{"formula": "ordered Ga0.75Al0.25Sb", "sg": "Amm2", "case": "at 1.5 GPa", "xc": "HSE06@PBE", "theoretical smallest direct gap [eV]": 0.998}
{"formula": "wurtzite aluminum nitride", "case": "+3.6% uniaxial strain along [11-20]", "xc": "PET-OMat-S+D3(BJ) (machine-learned potential)", "volume [Å³ per atom]": 11, "lab value": "unstrained AlN (P63mc): volume 10.43 Å³/atom (diffraction)"}
{"formula": "hcp yttrium", "sg": "P63/mmc", "xc": "PBEsol", "density of states within about 0.2 eV of the Fermi level [states/eV per atom]": 1.942, "mean Fermi velocity [10⁵ m/s]": 2.775}
{"formula": "TiZrCN", "sg": "P4/mmm", "case": "-1.5% uniaxial strain along [100]", "xc": "PBEsol", "density of states within about 0.2 eV of the Fermi level [states/eV per atom]": 0.320, "mean Fermi velocity [10⁵ m/s]": 6.253, "energy relative to the unstrained cell [meV/atom]": 3.292, "uniaxial stress, positive in tension [GPa]": -6.387}
{"formula": "ordered Zr0.2Ti0.8N", "sg": "I4/m", "case": "+2.4% uniaxial strain along [100]", "xc": "PBE", "density of states within about 0.2 eV of the Fermi level [states/eV per atom]": 0.450, "energy relative to the unstrained cell [meV/atom]": 7.824, "uniaxial stress, positive in tension [GPa]": 10.06}
{"formula": "CeAg2Ga2", "sg": "I4/mmm", "xc": "SCAN", "magnetic moment [μB per atom]": 0.2}
{"formula": "plattnerite (lead(IV) oxide)", "xc": "MACE-MPA-0 (machine-learned potential)", "volume [Å³ per atom]": 15, "lab value": "volume 13.88 Å³/atom (diffraction)"}
{"formula": "ordered Hf0.5Ti0.5O2", "sg": "I-4m2", "xc": "PBE", "volume [Å³ per atom]": 13}
{"formula": "FeCoB2", "sg": "Amm2", "case": "+3% shear strain between [001] and [100]", "xc": "PBE", "mean distance to the nearest neighbour [Å]": 1.959, "shortest distance from B to its first shell of neighbours [Å]": 1.820, "longest distance from B to its first shell of neighbours [Å]": 1.852}
{"formula": "zinc blende Sn0.5Ge0.5", "xc": "SevenNet-l3i5 (machine-learned potential)", "shear modulus (Hill average) [GPa]": 15.55, "Young's modulus (Hill average) [GPa]": 42.62, "energy relative to the Pmma structure [meV/atom]": -21.33, "Poisson's ratio (Hill average)": 0.370, "Vickers hardness (empirical estimate) [GPa]": 2.349, "longitudinal speed of sound in a polycrystal [km/s]": 3.707}
{"formula": "SnSi4CGe4", "sg": "Cm", "case": "-0.8% biaxial strain in the (001) plane", "xc": "GFN1-xTB (tight binding)", "density of states within about 0.2 eV of the Fermi level [states/eV per atom]": 0.096}
{"formula": "Na2CaOF2", "sg": "P4/mmm", "xc": "PBEsol", "lowest optical phonon at the zone centre (negative if imaginary) [cm⁻¹]": 107.2, "mean electronic relative permittivity": 2.309, "long-wavelength refractive index (mean over directions)": 1.519, "birefringence (extraordinary less ordinary index)": 0.054}
{"formula": "InGaO3", "sg": "Cm", "xc": "PBE+D3", "electron effective mass [electron masses]": 0.16}
{"formula": "Cr2PI", "sg": "Pmn21", "case": "+2% uniaxial strain along [001]", "xc": "LDA", "magnetic moment [μB per atom]": 0.0}
{"formula": "SnSi7", "sg": "P-4m2", "xc": "PET-OMat-S (machine-learned potential)", "elastic constant C44 [GPa]": 59.56, "Poisson's ratio (Hill average)": 0.236, "Vickers hardness (empirical estimate) [GPa]": 7.460, "longitudinal speed of sound in a polycrystal [km/s]": 6.938, "transverse speed of sound in a polycrystal [km/s]": 4.080, "elastic Debye temperature [K]": 480.1}
{"formula": "PbSi4Ge5", "sg": "I-4m2", "xc": "r2SCAN+SOC", "theoretical band gap [eV]": 0.0}